Computed values

Q: What does r2SCAN give for BaPdZn2 (R-3m) (+3.6% biaxial strain in the (0001) plane)?
A: The electronic density of states near the Fermi level (within about 0.2 eV) is 0.506 states/eV per atom, the average electron speed at the Fermi level is 5.625 10⁵ m/s, the strain energy is 26.82 meV/atom and the mean in-plane stress (negative in compression) is 4.649 GPa.

Task: estimate the HSE06 result for Ti2CuAg3 (No. 187) ((11-20)-plane biaxial strain: +1.5%, cell clamped out of plane).
Answer: calculated energy band gap 0.0 eV

Q: What does LDA+U give for InFeB2O6 (No. 148) (remark: not the ground state)?
A: The net spin moment is 0.5 μB/atom.

Q: What does LDA give for KIrO2 (No. 194)?
A: The hole effective mass m_h* harmonically averaged over directions is 2.378 m_e.

Q: What does PBEsol give for D022 VNi3 (uniaxial strain ∥ [001]: +1.6%)?
A: The lowest ω_opt(Γ) (< 0 if imaginary) is 209.5 1/cm.

Task: estimate the r2SCAN result for Sc2Zr3N4 (No. 164).
Answer: E_f -1.9 eV atom⁻¹

Q: What does PBEsol give for GePbCSn (No. 115)?
A: The stiffness matrix element C33 is 79.12 GPa, the stiffness matrix element C44 is 34.14 GPa, the Poisson's ratio ν_H in the Hill approximation is 0.343, the polycrystalline longitudinal elastic wave velocity v_l is 3.640 km s⁻¹, the aggregate shear-wave velocity V_S is 1.779 km s⁻¹ and the Debye temperature Θ_D from the average sound velocity is 209.2 K.

Task: estimate the HSE06 result for Ta2V (I4/mmm) (remark: doubtful: it includes the strain energy of another functional's geometry).
Answer: E_f 0.0 eV atom⁻¹

Task: estimate the LDA result for HfPtS4 (P-3m1) (+2% biaxial strain in the (0001) plane) (remark: without LO-TO splitting).
Answer: maximum zone-center phonon frequency (no LO-TO splitting) 330 1/cm

Task: estimate the r2SCAN result for Al6Si5 (R-3c) (remark: without LO-TO splitting).
Answer: maximum zone-center phonon frequency (no LO-TO splitting) 427 1/cm

Task: estimate the GW (G0W0@r²SCAN) result for CdB2SiO6 (R-3).
Answer: calculated lowest direct bandgap 7.109 eV

Task: estimate the PBEsol result for NaLiCuPS4 (No. 82) (+0.8% equibiaxial strain in (001)).
Answer: lowest ω_opt(Γ) (< 0 if imaginary) 66.36 1/cm, ε_∞ (isotropic average) 5.795, n_avg (long-wavelength limit, mean over directions) 2.407 and optical birefringence (extraordinary minus ordinary) -0.020

Task: estimate the r2SCAN result for Ta2ZrC3 (No. 129) (remark: doubtful).
Answer: phonon-limited basal-plane resistivity at 300 K 42.30 μΩ cm, c-axis ρ_e-ph at 300 K 23.96 μΩ cm, electron-phonon mass enhancement parameter λ 1.257 and mean free path of electrons at 300 K 3.636 nm

Q: What does PET-OMat-S (machine-learned potential) give for PtNiCuRu (No. 47) (remark: doubtful: the cell and its end members may not have kept one structure)?
A: The energy relative to the composition-weighted average of PtNiCu2 and PtNiRu2 in their P4/mmm forms is 120.2 meV/atom.

Task: estimate the MACE-MPA-0+D3(BJ) (machine-learned potential) result for CdHgZn2TeSe3 (Cm).
Answer: volume per atom 27 Å^3/atom

Task: estimate the LDA result for Ta3In (No. 123) (uniaxial strain ∥ [001]: +1.6%).
Answer: electronic density of states near the Fermi level (within about 0.2 eV) 0.559 states/eV per atom, average electron speed at the Fermi level 3.652 10⁵ m/s, strain energy 1.663 meV/atom and uniaxial stress (+ tensile, − compressive) 2.074 GPa

Task: estimate the PBEsol result for Ta3Mo2 (No. 139).
Answer: ρλ along the c-axis 9.113 10⁻¹⁶ Ω m²

Q: What does PET-OMat-S (machine-learned potential) give for Co3Ni5 (P2/m)?
A: The K_0 is 189 GPa.

Task: estimate the RPA@r²SCAN result for IrPdSi (F-43m).
Answer: E_f -0.5 eV atom⁻¹

Q: What does PET-MAD-S 1.6 (machine-learned potential) give for AgCu2Pt (Ama2)?
A: The Hill shear modulus is 43.03 GPa, the Hill-averaged Young's modulus is 117.5 GPa, the Poisson's ratio ν_H in the Hill approximation is 0.365, the polycrystalline longitudinal elastic wave velocity v_l is 4.004 km s⁻¹, the aggregate shear-wave velocity V_S is 1.845 km s⁻¹ and the Debye temperature Θ_D from the average sound velocity is 256.0 K.

Task: estimate the PBEsol result for K2CaIBr3 (No. 8).
Answer: E_f -1.9 eV atom⁻¹

Task: estimate the HSE06 result for MoPt2 (No. 71) (-1.6% equibiaxial strain in (100)).
Answer: volume per atom 15 Å^3/atom
In experiments on unstrained MoPt2 (Immm), the volume is 15.06 Å³/atom (diffraction).

Task: estimate the MACE-MPA-0 (machine-learned potential) result for LiAgZnSiSe3Te (No. 1).
Answer: Hill shear modulus 14.36 GPa, Hill-averaged Young's modulus 38.15 GPa, Poisson's ratio ν_H in the Hill approximation 0.328, polycrystalline longitudinal elastic wave velocity v_l 3.472 km s⁻¹, aggregate shear-wave velocity V_S 1.757 km s⁻¹ and Debye temperature Θ_D from the average sound velocity 199.1 K

Task: estimate the HSE06 result for Pt3Al (No. 221) (uniaxial strain ∥ [111]: -1.5%) (remark: without LO-TO splitting).
Answer: maximum zone-center phonon frequency (no LO-TO splitting) 225 1/cm

Task: estimate the PET-OMat-S (machine-learned potential) result for Hf4CuN2S (No. 187).
Answer: stiffness matrix element C44 90.26 GPa, Poisson's ratio ν_H in the Hill approximation 0.282, polycrystalline longitudinal elastic wave velocity v_l 4.724 km s⁻¹, aggregate shear-wave velocity V_S 2.604 km s⁻¹ and Debye temperature Θ_D from the average sound velocity 352.8 K

Task: estimate the r2SCAN result for SnPb2Se3 (No. 164).
Answer: D_calc 7.411 g/cm3, mean nearest-neighbour (NN) spacing 3.052 Å, unit-cell edge length a 4.332 Å, c-axis lattice parameter 10.62 Å and mean bond length between the Sn site and its 6 nearest neighbours 3.023 Å

Task: estimate the MS-B86bl result for InGa5Se5S (Cm).
Answer: average electron effective mass 0.15 m_e

Q: What does PBEsol give for ordered Hf0.5Ti1.5Al (No. 164) (remark: without LO-TO splitting)?
A: The maximum zone-center phonon frequency (no LO-TO splitting) is 349 1/cm.

Task: estimate the PET-OMAD-S (machine-learned potential) result for Zr4PdAu (No. 97) (remark: without LO-TO splitting).
Answer: maximum zone-center phonon frequency (no LO-TO splitting) 235 1/cm

Task: estimate the r2SCAN result for MgYAuGa (No. 216) (uniaxial strain ∥ [110]: +2%).
Answer: volume per atom 21 Å^3/atom

Q: What does LAK give for Fe2PdPt (I-4m2) (remark: doubtful: it includes the strain energy of another functional's geometry)?
A: The energy relative to the composition-weighted average of FePt and FePd in their I41/amd forms is -21.07 meV/atom.

Task: estimate the LDA+U result for MnPd2PtO6 (No. 65) (-0.75% equibiaxial strain in (001)).
Answer: net spin moment 0.5 μB/atom